DFT results

r2SCAN gives a two-dimensional (2D) nanosheet of GaSe an electron affinity (EA) of 3.58 eV.
PBEsol gives AlBNAs (R3m, no. 160) (on the lattice of AlBNP) a density of states N(E) averaged over approximately E_F ± 0.2 eV of 0.040 states/eV per atom.
PBE gives wurtzite AlSb (P6_3mc, no. 186) (remark: without LO-TO splitting) a highest phonon wavenumber at q = 0 (without LO–TO splitting) of 311 cm-1. In the lab, AlSb (F-43m) shows a highest zone-centre phonon of 319 cm⁻¹ (infrared reststrahlen reflectivity).
PBE+D3(BJ) predicts that ReWSe4 (P-6m2, no. 187) has a density of states N(E) averaged over approximately E_F ± 0.2 eV of 0.560 states/eV per atom, a spin polarization around the Fermi energy of 2.95 % and a largest local magnetic moment (spin contribution) of 0.098 μB.